Task: estimate the r²SCAN+U result for CsCoO2 (I-42d).
Answer: maximum local magnetic moment 2.72 μ_B, magnetic polarization J 0.00 T and energetic preference for ferromagnetism over the lowest-lying alternative ordering -295 meV per magnetic atom
When CsCoO2 (Cmce) is measured, the ordered moment is 2.628 μB (for Co, 300 K, neutron powder diffraction).

Q: What does HSE06 give for Fe5Zn4CsS12 (P1)?
A: The calculated E_g is 2.25 eV.

Task: estimate the r²SCAN+rVV10 result for the (010) surface of Th4AuAs3 (Cmcm).
Answer: specific surface energy 1.07 J m-2

Q: What does r2SCAN give for Cu12V12Si11 (C2/c) (ISPIN = 1)?
A: The ρ_calc is 6.43 g/cc, the cohesive energy is 4.74 eV/atom and the N(E_F) is 0.607 per eV per atom.

Q: What does r²SCAN+rVV10 give for PaSb (R-3m)?
A: The ρ_calc is 9.88 g/cc, the energy relative to the most stable decomposition products is 42 meV atom⁻¹, the cohesive energy is 5.41 eV/atom and the N(E_F) is 0.26 per eV per atom.

Task: estimate the r²SCANh result for TaTiGaO6 (P-421m).
Answer: V/N 10.7 Å³ per atom

Task: estimate the r²SCAN+rVV10 result for RuCr2Sb6 (Pmn21).
Answer: V/N 22.4 Å³ per atom

Q: What does r2SCAN give for the (110) surface of Heusler Co2MnSi (Fm-3m)?
A: The specific surface energy is 2.41 J m-2.

Q: What does r²SCAN+rVV10 give for Co3Sn3As4 (C2)?
A: The ρ_calc is 7.81 g/cc, the energy relative to the most stable decomposition products is 81 meV atom⁻¹, the cohesive energy is 3.86 eV/atom and the N(E_F) is 0.28 per eV per atom.

Task: estimate the r2SCAN result for In4WO5 (P-1) (remark: the magnetic order is undecided).
Answer: maximum local magnetic moment 0.21 μ_B, magnetic polarization J 0.01 T and magnitude of the spin polarization at the Fermi level 42 %

Q: What does r2SCAN give for WLa2O5 (I4/m)?
A: The E_f is -3.19 eV/atom.

Task: estimate the r²SCAN+U+rVV10 result for CuPbO2 (P-3m1).
Answer: energy gain of the lowest magnetic state found (collinear or noncollinear) over the trial's own order 1.7 meV per magnetic atom, energy lowering due to spin noncollinearity with the structure frozen 3.4 meV per magnetic atom, angle between the nearest non-collinear spins 120 °, E(lowest collinear) − E(noncollinear) 1.7 meV per magnetic atom, noncoplanar energy gain ΔE vs. the lowest collinear or coplanar spin arrangement 0.0 meV per magnetic atom and energy of the FM state above the lowest magnetic order (collinear or noncollinear) 33 meV per magnetic atom